Calculated properties

Experimentally, InS (Pnnm) has a volume of 23.29 Å³/atom (diffraction). GGA-PBE predicts that orthorhombic InS (Pnnm) (remark: doubtful: it relaxed to a cell whose proportions differ from the given one's by over 8%) has an atomic volume of 25.8 Å³/atom.
MACE-MPA-0 (machine-learned potential) gives monoclinic Al₅In (C2/m) an atomic volume of 18.1 Å³/atom.
GGA-PBE gives TiWCu2 (P4mm) an atomic volume of 14.3 Å³/atom.
GGA-PBE gives trigonal Co₂NiSi₆ (P3̄m1) an atomic volume of 13.0 Å³/atom.
GGA-PBEsol predicts that cubic Cd₃Nb₂P₄ (P4̄3m) has an atomic volume of 21.5 Å³/atom.
Experiment gives Cl2FeH4O2 (C2/m) a volume of 12.06 Å³/atom (diffraction). r²SCAN gives rokühnite (Cl₂FeH₄O₂) (remark: doubtful: it relaxed to a cell whose proportions differ from the given one's by over 8%) an atomic volume of 12.0 Å³/atom.
GGA-PBEsol predicts that monoclinic Mg₂O₅Zn₃ (Cm) has an atomic volume of 11.9 Å³/atom.
In the lab, MgTe (P63mc) shows a volume of 33.00 Å³/atom (diffraction). PET-OMAD-S (machine-learned potential) predicts that wurtzite MgTe has an atomic volume of 33.3 Å³/atom.